DFT results

| crystal | symmetry | case | theory | remark | result | experiment |
|---|---|---|---|---|---|---|
| LiPN2 | I-42d, no. 122 | (110) facet, thickness t = 4.8 Å | HSE06@PBE | - | calculated direct gap Eg,dir 4.292 eV | - |
| HfZrO4 | P-4m2, no. 115 | neutral v_O defect (next to 2 Hf), supercell of 24 atoms | PBEsol | - | largest atomic shift in the host crystal 0.077 Å | - |
| Hf3Ge2 | P4/mbm, no. 127 | - | LAK | - | DOS near EF (about ±0.4 eV) 0.538 states/eV per atom | - |
| WC-type NbN | P-6m2, no. 187 | neutral v_N defect, supercell of 36 atoms | r2SCAN | - | mean outward NN displacement Δr around the defect 0.015 Å; largest atomic shift in the host crystal 0.019 Å | - |
| 3C-GaP | - | neutral v_Ga defect, supercell of 32 atoms | PBE | doubtful: the moment doesn't fit the electron count, so bands are partly filled on this k-mesh | total magnetic moment per cell 1.888 μB; maximum local spin moment 0.342 μB | - |
| MoFe2B4 | Immm, no. 71 | W_Mo defect, 1/5 substitution | PBEsol | - | energy of substitution 0.4 eV | - |
| HfZrSi2 | Pmc21, no. 26 | - | MACE-MPA-0 (machine-learned potential) | - | volume per atom 17 Å3/atom | - |
| 2H delafossite AgAlO2 | - | neutral Al_Ag defect, 32-atom cell, chemical potentials of the pure elements | TPSS | doubtful: it includes the strain energy of another functional's geometry | formation energy E_f -1.1 eV | - |
| SrSnP | - | (001) thin film, ≈9-Å-thick layer with the outermost Sn substituted by In, indices in the ordered crystal's lattice basis | SCAN | - | valence band maximum below the vacuum level 4.9 eV | - |
| cubic Ag2O | Pn-3m, no. 224 | - | r2SCAN | - | elastic stiffness coefficient c11 83.69 GPa; elastic stiffness coefficient c12 82.34 GPa; elastic stiffness coefficient c44 -0.89 GPa | - |
| B2 ScRu | Pm-3m, no. 221 | - | PET-MAD-S 1.6 (machine-learned potential) | - | volume per atom 16 Å3/atom | volume 16.43 Å³/atom (diffraction) |
| CaCuP | P63/mmc, no. 194 | Cd_Cu defect, Cd doping level: 12.5% | r2SCAN | - | lattice parameter along the a axis 4.040 Å; unit-cell edge length c 8.043 Å; ⟨d⟩ from the doped site to its 3 NNs 2.473 Å; per-atom volume change ΔV/V0 3.102 % | - |